| crystal | symmetry | case | measured | functional | volume per atom [A^3/atom] |
|---|---|---|---|---|---|
| Ba2LaTaO6 | #148 | - | - | HSE06 | 16.1 |
| IrSi | #221 | - | IrSi (Pnma): volume 13.99 Å³/atom (diffraction) | LDA | 13.1 |
| WFe3Si2 | #123 | - | - | PET-OMAD-S (machine-learned potential) | 11.1 |
| CdHg2Zn2S5 | #160 | - | - | PBEsol | 22.8 |
| TaNb2S3Se3 | #156 | - | - | rev-vdW-DF2 | 20.4 |
| SrPbH2O2ClBr | P3m1 | +0.8% uniaxial strain along [11-20] | - | CHGNet 0.3.0 (machine-learned potential) | 20.1 |
| WZ GaAs | - | - | GaAs (F-43m): volume 22.59 Å³/atom (diffraction) | LDA | 22.5 |
| W3ReMn8 | #156 | - | - | SCAN | 11.8 |
| β-Cr2N | P-31m | at 12 GPa | Cr2N (P-31m) at ambient pressure: volume 9.97 Å³/atom (diffraction) | PBEsol | 9.0 |
| Mg2CdHgSeTe3 | #6 | - | - | AM05 | 32.6 |
| NbPt2Co | #123 | - | - | r²SCAN | 14.4 |
| Zr3TiO8 | P-43m | at 5 GPa | - | PBEsol | 10.5 |